We ran PBEsol on cubic AgNiSn [F-43m, cubic] and found that its average volume per atom is 17.8 Å^3/atom.
When Ag8Cu [C2/m] is calculated with SG4, the average DOS within approximately ±0.2 eV of the Fermi level is 0.254 states/eV per atom.
We ran r2SCAN+rVV10 on rhombohedral Mn3Cr5Fe3Si5 [R3m, rhombohedral] (remark: doubtful: the cells may be in different spin or electronic states, so their differences needn't come from the stated change) and found that its average DOS within approximately ±0.4 eV of the Fermi level is 0.572 states/eV per atom.
We ran PET-MAD-S 1.6 (machine-learned potential) on RbIF6 [R-3m] and found that its average volume per atom is 17.5 Å^3/atom.
When SrNbPS2 [P4/mmm] is calculated with PBEsol, the average DOS within approximately ±0.2 eV of the Fermi level is 0.340 states/eV per atom.
We ran PBEsol on hexagonal Hg3PdGa2Al3 [P-62m, hexagonal] and found that its minimum optical phonon frequency ω_min at the Γ point (imaginary modes negative) is 37.45 cm^-1.
We ran PBEsol on cubic Rb2MgMnF6 [Fm-3m, cubic] (ferromagnetic (001) planes stacked antiferromagnetically) and found that its average volume per atom is 14.1 Å^3/atom.
We ran MS0 on trigonal As2NbTe3 [P-3m1, trigonal] (remark: doubtful: it includes the strain energy of another functional's geometry) and found that its heat of formation is 0.16 eV/atom.
We ran HLE17 on rhombohedral Pb2LaTaO6 [R-3, rhombohedral] (remark: doubtful) and found that its direction-averaged hole mass m_h (harmonic mean) is 1.113 m_0.
We ran HSE06 on trigonal SrZrTeO6 [P312, trigonal] (at 6 GPa) and found that its theoretical min. direct gap is 4.804 eV and its 50th-percentile optical transition energy is 11.57 eV.
When rhombohedral zinc carbodiimide [R-3m, rhombohedral] is calculated with PET-OMAD-S (machine-learned potential), the bulk modulus B_0 is 118 GPa.
When sudovikovite (platinum(IV) selenide) is calculated with rev-vdW-DF2, the average volume per atom is 20.6 Å^3/atom. Measurements on it find a volume of 20.18 Å³/atom (diffraction).
When BN [R3m] is calculated with PBEsol, the effective mass of electrons is 0.50 m_0.
We ran PBEsol on Ru3Co2Rh3 [Pmm2] and found that its average volume per atom is 12.7 Å^3/atom.
We ran PET-OMAD-S+D3(BJ) (machine-learned potential) on CdI2-type silicon(IV) sulfide [P-3m1, trigonal] ([0001], [11-20] shear strain component = +2.25%) and found that its E_strain is 0.636 meV atom⁻¹ and its shear stress is 0.440 GPa.
We ran HSE06 on rhombohedral Bi2Se2S [R3m, rhombohedral] and found that its theoretical min. direct gap is 0.958 eV and its direction-averaged hole mass m_h (harmonic mean) is 0.284 m_0.